DFT results

LDA (VWN) run on Al4La3Ge2 [C2/m] finished: density of states within about 0.2 eV of the Fermi level = 0.395 states/eV per atom
PBEsol+D3(BJ) run on Na2H2Te [C2/c] (remark: doubtful) finished: mean electron effective mass = 0.31 m_e
HSE03 run on Al3CuIr4 [Pmmm] finished: density of states within about 0.2 eV of the Fermi level = 0.310 states/eV per atom
HSE run on Sn2Cu3Sb [P4/mmm] (remark: doubtful: it includes the strain energy of another functional's geometry) finished: formation energy = 0.2 eV/atom
PET-OMat-S (machine-learned potential) run on CaAu2 [P6/mmm] finished: elastic constant C44 = 17.14 GPa, Poisson's ratio (Hill average) = 0.385, longitudinal speed of sound in a polycrystal = 2.690 km/s, transverse speed of sound in a polycrystal = 1.163 km/s, elastic Debye temperature = 137.2 K
HSE run on orthorhombic Cu2BaSe2, -1.5% biaxial strain in the (001) plane finished: computed band gap = 1.7 eV; vs measured: unstrained Cu2BaSe2 (Pnma): band gap 1.63 eV (diffuse reflectance)
RPA@r2SCAN run on RhMnZr2 [P4/mmm], P4/mmm order with 67% unlike pairs finished: energy relative to the P4/mmm order with 33% unlike pairs = 49.00 meV/atom
r2SCAN+D3(BJ) run on C6Al2Cl10N2S4 [P-1], at 4.5 GPa finished: mean electron effective mass = 1.74 m_e